Computed values

[PET-OMat-S (machine-learned potential)] CdPbSSe (R3m): volume = 32.6 Å³/atom
[MACE-MPA-0 (machine-learned potential)] RhPtAl2 (Fm-3m): volume = 14.0 Å³/atom
[DFT-r2SCAN] Ga4P2AsSb (P3m1), +1.5% biaxial strain in the (0001) plane: volume = 23.5 Å³/atom
[PET-OMAD-S (machine-learned potential)] Cu2Sn2Te3 (P21/c), at p = 1 GPa: volume = 23.5 Å³/atom
[DFT-PBEsol] La3IrNi2Pb3 (P-62m): volume = 22.8 Å³/atom
[PET-MAD-S 1.6 (machine-learned potential)] zircon-type scandium vanadate (I41/amd), -3.6% [001] uniaxial strain: volume = 11.6 Å³/atom; vs measured: unstrained ScVO4 (I41/amd): volume 11.72 Å³/atom (diffraction)
[PET-MAD-S 1.6 (machine-learned potential)] WAs2 (tungsten diarsenide) (C2/m): volume = 17.1 Å³/atom
[PET-MAD-S 1.6 (machine-learned potential)] IrCu3 (C2/m), +1% isotropic strain within the (001) plane: volume = 12.4 Å³/atom
[DFT-PBEsol] Ca4Nb2O9 (P63/m): volume = 13.7 Å³/atom
[LAK] 3R-CaGe2 (R-3m): volume = 24.8 Å³/atom
[DFT-r2SCAN] wurtz-stannite Ag2HgGeS4 (Pmn21): volume = 23.1 Å³/atom
[DFT-r2SCAN] USSe (Pnma), +0.5% [100] uniaxial strain: volume = 22.4 Å³/atom
[GFN1-xTB (tight binding)] Nb10Mo (C2/m): volume = 18.7 Å³/atom
[DFT-r2SCAN] Mg8Ag6AlGa (I4/mmm): volume = 18.2 Å³/atom
[HSE06+D3(BJ)] 1T-TaTe2 (P-3m1): volume = 24.4 Å³/atom; vs measured: TaTe2 (C2/m): volume 26.32 Å³/atom (diffraction)
[vdW-DF3-opt1] Ti3Ni4Ge4 (Immm), +1% isotropic strain within the (001) plane: volume = 13.7 Å³/atom